Simulation summary

Formula  Space group  Case  Functional  Remark  Result  experiment
ordered Cd0.5Zn0.5Cl2  C2/m  ultrathin sheet, layer count 1  PBEsol+D3(BJ)  -  valence band maximum below the vacuum level 7.89 eV  -
Mg2ZnCl6  C2/m  sheet, 1 layer  HSE06@PBE  -  calculated energy gap 6.33 eV  -
Sr5Si3  I4/mcm  neutral Si vacancy (V(Si)) (9-fold site), supercell of 32 atoms  PBEsol  -  DOS near EF (about ±0.4 eV) 0.456 states/eV per atom  -
NiFeB2(1 0 0) surface  Pmn2_1  4.6 Å thick film  LDA  doubtful  work function Φ 5.29 eV  -
ordered Ta0.5Nb0.5N  P-6m2  Hf-on-Ta substitution (Hf(Ta)), 1 out of 8  SevenNet-0 (machine-learned potential)  -  energy of substitution -0.96 eV  -
ZrTiN2  R-3m  -  r2SCAN  -  unit-cell parameter a 3.132 angstrom; lattice parameter c 15.28 angstrom  -
TaMoS2Se2  P-6m2  I-on-S substitution (I(S)), 1 out of 8  LDA  doubtful: it includes the strain energy of another functional's geometry  energy of substitution 0.37 eV  -
ordered NaCl0.5Br0.5  R-3m  neutral Na-on-Br antisite defect (Na(Br)), supercell of 28 atoms  r²SCAN+rVV10  -  calculated widest gap in the density of states around EF 3.661 eV; calculated gap between the highest occupied and lowest unoccupied levels 1.725 eV  -
ordered Sn0.25Ge0.75  P-4m2  -  rev-vdW-DF2  -  DOS near EF (about ±0.4 eV) 0.071 states/eV per atom  -
Al2RbKGe2O8  P3  H-on-O substitution (H(O)) (site 3 of 4), 12.5% H substitution  r2SCAN  -  total spin moment per cell 1 μB; maximum atom-resolved spin moment 0.303 μB  -
gold (Au)  -  neutral N at an interstitial site (N(i)), supercell of 27 atoms  PBEsol  doubtful  DOS near EF (about ±0.4 eV) 0.316 states/eV per atom  -
AlGaPSb  R3m  -  PET-MAD-S 1.6 (machine-learned potential)  -  heat of formation -0.38 eV atom⁻¹  -
GaInBP3(11-20) surface  P3m1  3.7 Å thick film  HSEsol  -  calculated direct band gap 2.361 eV  -
AuPd(11-20) surface  P-6m2  7.0 Å thick film  PET-OMat-S (machine-learned potential)  -  surface energy 1.21 J/m^2  -
titanium monosilicide (TiSi)  P6_3/mmc  -  r2SCAN  doubtful  DOS near EF (about ±0.2 eV) 0.340 states/eV per atom  -
AlGaO3  R-3  (0001) surface, 17.7 Å film  PBEsol  -  conduction band minimum below the vacuum level 2.88 eV  -
AuCu3-type In3Y(1 1 1) surface  Pm-3m  7.9 Å thick film  PBEsol  -  calculated energy gap 0.00 eV  bulk In3Y (Pm-3m): band gap = 0 eV (a metal, no gap)
ZrHf3Te3S2Se3  Cm  -  PBE+D3(BJ)  -  heat of formation -1.22 eV atom⁻¹  -
NbTiO4(1 0 0) surface  I-4m2  3.9 Å thick film  WC  -  work function Φ 4.03 eV  -
STO (SrTiO3)  R3m  -  PBE  -  low-frequency dielectric constant 122.2  SrTiO3 (Pm-3m): static permittivity = 300 (microwave)
Al2ScYN4  Pmmm  -  LDA  -  electron band mass 0.22 m_0  -
FePI  Pmn2_1  neutral Fe vacancy (V(Fe)), pure-element reservoirs, 24-atom supercell  optB88-vdW  doubtful: it includes the strain energy of another functional's geometry  energy of formation 1.58 eV  -
SnHfO4(1 0 0) surface  Cmmm  10.2 Å thick film  optB88-vdW  -  surface energy 1.24 J/m^2  -
NbCuO3  R-3c  -  PBEsol  -  unit-cell parameter a 5.153 angstrom; lattice parameter c 14.22 angstrom; volumetric mass density 6.231 g cm⁻³; ⟨dNN⟩ 1.973 angstrom; minimum atomic pair distance r_min 1.966 angstrom  -